crystal, symmetry, system, theory, result, experiment
rhombohedral Y2CH, R-3m, -, GGA-PBEsol, magnetization M 0.0 μB/atom, -
(100) tetragonal Pt2YZn4 surface, P42/mnm, -, r2SCAN meta-GGA, electron work function 3.4 eV, -
cubic BeTe4Zn3, P-43m, -, "full matrix elements in PBEsol, on HSE06's bands", hole mobility calculated with full matrix elements 150 cm² V⁻¹ s⁻¹, -
tetragonal AgLiO, I4/mmm, -, DD-RSH-CAM with spin-orbit coupling, computed band-gap energy 3.1 eV, -
cubic AlCr4Se8, F-43m, -, r2SCAN meta-GGA, computed band-gap energy 0.0 eV, -
ZnInGaTe4, I-4, -, r2SCAN+rVV10, modulus of rigidity 20 GPa; elastic modulus 50 GPa, -
Rb2BaBr4, I-42d, -, "a model fitted to full electron-phonon transport (PBEsol, on bands fitted to HSE06's)", "peak directionally averaged thermoelectric power factor for electrons, predicted by a model fit to full matrix elements 1.6 μW/(cm K²)", -
NiVTe2, Pmna, (010) surface, r2SCAN+rVV10, electron work function 4.7 eV, -
monoclinic CoLa4Sn, C2/m, -, GGA-PBEsol, bulk modulus B 43 GPa, -
monoclinic GeIn2Na2S6, Cc, -, HSE06+D3, computed band-gap energy 3.4 eV, "band gap 3.17 eV (powder, 298 K, UV-vis diffuse reflectance)"
trigonal LaNb7O19, P321, -, r2SCAN+rVV10, mean atomic volume 13 A^3/atom, volume 12.58 Å³/atom (diffraction)
tetragonal AsBa2Cl, I41/amd, -, HSEsol, ΔH_f -1.9 eV per atom, -
triclinic CuV2O6 (copper metavanadate), P-1, -, GGA-PBEsol, mass density 3.81 g/cm³; ΔE vs. competing phases -8 meV atom⁻¹, -
La2SbO, P4/nmm, -, "the Boltzmann equation for a metal (r2SCAN, scaled by Ziman's formula, with PBEsol's spin-orbit correction)", "Ziman resistivity ρ_e-ph at T = 77 K (r²SCAN plus SOC correction, if any) 8.31 μΩ-cm", -
Sr2Zn5Al5, Pmmm, -, r2SCAN meta-GGA, mean atomic volume 19 A^3/atom, -
rhombohedral In4P4SZn, R3m, -, HSE06 hybrid DFT, "lattice thermal conductivity along the a axis at 300 K from the Boltzmann transport equation with HSE06 10.65 W/m·K; κ_L along b at 300 K (BTE, HSE06) 10.65 W/m·K; lattice part of the thermal conductivity parallel to c at 300 K (Boltzmann transport theory, HSE06 hybrid DFT) 11.22 W/m·K; cutoff MFP giving half of the total lattice thermal conductivity at 300 K by the BTE with the HSE06 hybrid functional 175.4 nm; isotropic average of κ_l at 300 K in the absence of isotopic disorder (HSE06 Boltzmann transport calculation) 10.93 W/m·K; HSE06-BTE ratio of four-phonon to total scattering for heat-conducting modes at T = 300 K 14.8 %", -